{"formula": "Zr5Co3Cu", "sg": "I4mm", "xc": "r²SCAN", "remark": "the magnetic order is undecided", "maximum magnetic moment on an individual atom [μ_B]": 1.54, "magnetization [T]": 0.00, "absolute value of the spin polarization at E_F [%]": 0.0, "energy gain of the FM state over the most stable alternative spin configuration [meV per magnetic atom]": -1}
{"formula": "Na5Li4Ta3S12", "sg": "Pmn21", "xc": "r²SCAN", "formation energy per atom [eV per atom]": -1.35}
{"formula": "ScCr2Ga", "sg": "Fm-3m", "xc": "HSE06+D3", "maximum magnetic moment on an individual atom [μ_B]": 3.74, "magnetization [T]": 0.00}
{"formula": "Tl₃TaS₄", "sg": "I-43m", "xc": "HSE06", "average volume per atom [Å³ per atom]": 29.7, "lab value": "volume 28.20 Å³/atom (diffraction)"}
{"formula": "SrLa₄Cd₂", "sg": "I4/mmm", "xc": "r²SCAN", "average volume per atom [Å³ per atom]": 34.2}
{"formula": "SrBeSbH", "sg": "P3m1", "xc": "HSE06", "computed minimum direct band gap [eV]": 2.76}
{"formula": "Ag2InRhF8", "sg": "P-1", "xc": "HSE06", "computed band gap [eV]": 2.98}
{"formula": "LiAl₃", "sg": "I4/mmm", "xc": "r²SCAN", "formation energy per atom [eV per atom]": -0.07}
{"formula": "Na₂VO₂(BO₃)", "sg": "Pm", "xc": "r²SCAN", "net magnetic moment μ [μB per atom]": 0.00}
{"formula": "o-ZrRuP", "xc": "r²SCAN", "photon-energy span of the hyperbolic band [eV]": 0.00, "CIELAB chroma": 4, "CIELAB lightness": 76, "red–green coordinate a*": 4, "CIE b*": 1, "minimum principal-axis plasma energy ħω_p,min [eV]": 2.67}
{"formula": "2H-MoTe₂", "sg": "P6₃/mmc", "xc": "rev-vdW-DF2", "ρ_calc [g/cc]": 7.66, "ΔE vs. competing phases [meV per atom]": -77, "lab value": "density 7.7 g/cm³"}
{"formula": "NaScS₂", "sg": "R-3m", "xc": "HSE06", "net magnetic moment μ [μB per atom]": 0.00}